Hf3Ni2Si3 (Cmcm) was studied in DFT-r2SCAN, where its density of states within about 0.4 eV of the Fermi level equals 0.458 states/eV per atom.
Sn substituting for Al (site 2 of 2) in Al4Zr2C5 (R-3m) (25% Sn) was studied in DFT (LDA), where its density of states within about 0.4 eV of the Fermi level equals 0.112 states/eV per atom.
Within DFT-PBEsol, MnFe3 (P4/mmm) is found to have a density of states within about 0.4 eV of the Fermi level of 1.082 states/eV per atom, a spin polarisation near the Fermi level of 40.33 % and a largest spin moment on one atom of 2.301 μB.
Within DFT-PBEsol, orthorhombic NbTi2TaO8 (Pmmm) is found to have a density of states within about 0.4 eV of the Fermi level of 0.528 states/eV per atom, a spin polarisation near the Fermi level of 13.75 % and a largest spin moment on one atom of 0.167 μB.
Within DFT-r2SCAN, neutral interstitial C in orthorhombic Ta2ZrC3 (Pmmm) (24-atom host supercell) is found to have a density of states within about 0.4 eV of the Fermi level of 0.261 states/eV per atom.
orthorhombic NiLa2O4 (Fmmm) was studied in PBE+U (remark: doubtful: the cell isn't fully relaxed), where its density of states within about 0.4 eV of the Fermi level equals 0.415 states/eV per atom, its spin polarisation near the Fermi level equals -33.11 % and its largest spin moment on one atom equals 0.942 μB. Experiment gives NiLa2O4 (P42/ncm) an ordered moment of 1.7 μB (for Ni, roughly).
A substitutional In impurity at the Ge site in orthorhombic Ti3TaSi3Ge (Pmm2) (substitution level 1/4) was studied in DFT-r2SCAN, where its density of states within about 0.4 eV of the Fermi level equals 0.538 states/eV per atom.
Within DFT-PBEsol, a substitutional Cu impurity at the Pt site in orthorhombic PtIrHf2Si2 (Pmc21) (substitution level 1/4) is found to have a density of states within about 0.4 eV of the Fermi level of 0.429 states/eV per atom.